{"formula": "In2AlBSb4", "sg": "Pmm2", "case": "Si replacing B, site fraction 1/4", "xc": "r2SCAN", "lattice constant a [Å]": 4.399, "lattice constant b [Å]": 8.673, "lattice constant c [Å]": 6.208, "mean distance from the doped site to its 4 nearest neighbours [Å]": 2.690, "change in volume per atom [%]": 2.191}
{"formula": "Ni6AuCu2Sn3", "sg": "I4/mmm", "xc": "r2SCAN", "lattice constant a [Å]": 4.195, "lattice constant c [Å]": 18.34}
{"formula": "NiAl", "sg": "I41/amd", "case": "Ga replacing Al, site fraction 1/18", "xc": "r2SCAN", "lattice constant a [Å]": 3.469, "lattice constant c [Å]": 7.898, "mean distance from the doped site to its 12 nearest neighbours [Å]": 2.574, "change in volume per atom [%]": 0.039}
{"formula": "W", "sg": "Pm-3n", "case": "Cr substituting for W (12-fold site), 1 in 32", "xc": "r2SCAN", "lattice constant a [Å]": 5.040, "mean distance from the doped site to its 12 nearest neighbours [Å]": 2.785, "change in volume per atom [%]": -0.860}
{"formula": "Rb2SbF5", "sg": "Cmcm", "case": "Pb replacing Sb, site fraction 1/4", "xc": "HSE06", "lattice constant a [Å]": 6.539, "lattice constant b [Å]": 14.41, "lattice constant c [Å]": 6.861, "mean distance from the doped site to its 5 nearest neighbours [Å]": 2.153, "change in volume per atom [%]": 0.603}
{"formula": "LaTiO3", "sg": "R-3c", "xc": "PBEsol", "lattice constant a [Å]": 5.569, "lattice constant c [Å]": 13.37}
{"formula": "A15 Nb3Si", "sg": "Pm-3n", "case": "Sb replacing Si, site fraction 1/8", "xc": "r2SCAN", "lattice constant a [Å]": 5.124, "mean distance from the doped site to its 12 nearest neighbours [Å]": 2.937, "change in volume per atom [%]": 1.492}
{"formula": "Sc2ZrAlC", "sg": "P4/mmm", "case": "B replacing C, site fraction 1/6", "xc": "r2SCAN", "lattice constant a [Å]": 4.491, "lattice constant c [Å]": 4.571, "mean distance from the doped site to its 6 nearest neighbours [Å]": 2.291, "change in volume per atom [%]": 1.311}
{"formula": "CaCuZnAl", "sg": "R3m", "xc": "r2SCAN", "lattice constant a [Å]": 4.255, "lattice constant c [Å]": 15.34}
{"formula": "Mg3CdZn2O6", "sg": "P-4m2", "case": "Y replacing Mg (site 2 of 2), site fraction 1/12", "xc": "r2SCAN", "lattice constant a [Å]": 3.335, "lattice constant c [Å]": 13.81, "mean distance from the doped site to its 4 nearest neighbours [Å]": 2.127, "change in volume per atom [%]": 2.473}
{"formula": "D022 TiAl3", "sg": "I4/mmm", "case": "W substituting for Ti, 1 in 9", "xc": "r2SCAN", "lattice constant a [Å]": 3.815, "lattice constant c [Å]": 8.531, "mean distance from the doped site to its 12 nearest neighbours [Å]": 2.805, "change in volume per atom [%]": -0.836}
{"formula": "Fe7Co", "sg": "I4/mmm", "case": "Pt replacing Fe (site 1 of 3), site fraction 1/28", "xc": "PBEsol", "lattice constant a [Å]": 3.976, "lattice constant c [Å]": 11.30, "mean distance from the doped site to its 8 nearest neighbours [Å]": 2.513, "change in volume per atom [%]": 2.103}
{"formula": "Cs2AgVS4", "sg": "Fddd", "xc": "PBEsol", "lattice constant a [Å]": 5.720, "lattice constant b [Å]": 13.95, "lattice constant c [Å]": 23.97, "measured": "a = 5.846, b = 13.943, c = 24.241 Å (on the paper's own axes)"}
{"formula": "EuNiGe3", "sg": "I4mm", "xc": "PBEsol", "lattice constant a [Å]": 4.286, "lattice constant c [Å]": 9.723, "density [g/cm³]": 7.966, "mean distance to the nearest neighbour [Å]": 2.480, "shortest distance between two atoms [Å]": 2.291, "measured": "a = 4.339, c = 9.887 Å (BaNiSn3 type, polycrystal)"}
{"formula": "NbMoS3Se", "case": "As replacing Se in a sheet, site fraction 1/6", "xc": "r2SCAN", "lattice constant a [Å]": 3.293, "lattice constant b [Å]": 5.744, "height between the outermost atoms [Å]": 3.454, "mean distance from the doped site to its 3 nearest neighbours [Å]": 2.637, "change in area per atom [%]": -0.616}
{"formula": "rutile SnO2", "sg": "P42/mnm", "case": "Se replacing O, Se doping level: 6.25%", "xc": "HSE06", "lattice constant a [Å]": 4.867, "lattice constant c [Å]": 3.231, "mean distance from the doped site to its 3 nearest neighbours [Å]": 2.448, "change in volume per atom [%]": 6.051}
{"formula": "Sr2CaP2O8", "sg": "R-3m", "xc": "r2SCAN", "lattice constant a [Å]": 5.348, "lattice constant c [Å]": 19.52}
{"formula": "delafossite LaCuO2", "sg": "R-3m", "xc": "PBEsol", "lattice constant a [Å]": 3.824, "lattice constant c [Å]": 16.76, "measured": "a = 3.833, c = 17.092 Å (delafossite)"}
{"formula": "Ti3Te5", "sg": "P-1", "xc": "r2SCAN", "lattice constant a [Å]": 6.737, "lattice constant b [Å]": 7.546, "lattice constant c [Å]": 9.317}
{"formula": "NiAs-type TiS", "case": "Ag replacing Ti, site fraction 1/18", "xc": "r2SCAN", "lattice constant a [Å]": 3.319, "lattice constant c [Å]": 6.362, "mean distance from the doped site to its 6 nearest neighbours [Å]": 2.587, "change in volume per atom [%]": 2.342}
{"formula": "LaSc5Zn4", "sg": "P4/mmm", "xc": "r2SCAN", "lattice constant a [Å]": 3.349, "lattice constant c [Å]": 18.63, "density [g/cm³]": 4.968, "mean distance to the nearest neighbour [Å]": 2.926, "shortest distance between two atoms [Å]": 2.868}
{"formula": "KTlCdSiS4", "sg": "I222", "xc": "HSE06", "lattice constant a [Å]": 6.561, "lattice constant b [Å]": 7.796, "lattice constant c [Å]": 7.804, "density [g/cm³]": 4.262, "mean distance to the nearest neighbour [Å]": 2.474, "mean distance from Tl to its 14 nearest neighbours [Å]": 3.522}
{"formula": "V2GaC MAX phase", "case": "Al replacing Ga, site fraction 1/8", "xc": "r2SCAN", "lattice constant a [Å]": 2.912, "lattice constant c [Å]": 12.82, "mean distance from the doped site to its 12 nearest neighbours [Å]": 2.807, "change in volume per atom [%]": 0.028}
{"formula": "ordered LaZn0.5Cd0.5Si", "sg": "C2", "xc": "PBEsol", "lattice constant a [Å]": 6.063, "lattice constant b [Å]": 14.99, "lattice constant c [Å]": 4.218, "density [g/cm³]": 6.171, "mean distance to the nearest neighbour [Å]": 2.709, "mean distance from Zn to its 3 nearest neighbours [Å]": 2.412}
{"formula": "beta-CaB4O7", "case": "Ga replacing B (site 2 of 2), site fraction 1/16", "xc": "HSE06", "lattice constant a [Å]": 10.78, "lattice constant b [Å]": 4.403, "lattice constant c [Å]": 4.239, "mean distance from the doped site to its 4 nearest neighbours [Å]": 1.791, "change in volume per atom [%]": 3.751}
{"formula": "Cu3AlS4", "sg": "I-42m", "xc": "r2SCAN", "lattice constant a [Å]": 5.207, "lattice constant c [Å]": 10.56}
{"formula": "Co5Ni2Ga", "sg": "Amm2", "xc": "r2SCAN", "lattice constant a [Å]": 4.061, "lattice constant b [Å]": 4.921, "lattice constant c [Å]": 8.791}
{"formula": "Zr8Si", "sg": "I4/mmm", "xc": "r2SCAN", "lattice constant a [Å]": 9.586, "lattice constant c [Å]": 4.258, "density [g/cm³]": 6.433, "mean distance to the nearest neighbour [Å]": 3.045, "shortest distance between two atoms [Å]": 3.017}
{"formula": "Fe7Ni2", "sg": "P-3m1", "xc": "r2SCAN", "lattice constant a [Å]": 4.035, "lattice constant c [Å]": 7.402, "density [g/cm³]": 8.086, "mean distance to the nearest neighbour [Å]": 2.460, "shortest distance between two atoms [Å]": 2.450}
{"formula": "MgZrRhAl", "sg": "F-43m", "xc": "r2SCAN", "lattice constant a [Å]": 6.430}
{"formula": "WZn6", "sg": "Fm-3m", "xc": "r2SCAN", "lattice constant a [Å]": 7.616}
{"formula": "MgCdHgS3", "sg": "P3m1", "xc": "r2SCAN", "lattice constant a [Å]": 4.122, "lattice constant c [Å]": 20.12}